{"compound": "hexagonal PbSi4C7", "space_group": "No. 174", "method": "PET-OMat-S+D3(BJ) (machine-learned potential)", "atomic volume [Å3/atom]": 13.0}
{"compound": "MgSc2S4", "space_group": "Fd-3m", "system": "-1.5% biaxial strain in the (001) plane", "method": "DFT (PBE)", "calculated minimum direct band gap [eV]": 1.422, "measured": "unstrained MgSc2S4 (Fd-3m): band gap = 3.0 eV (powder, 300 K, optical)"}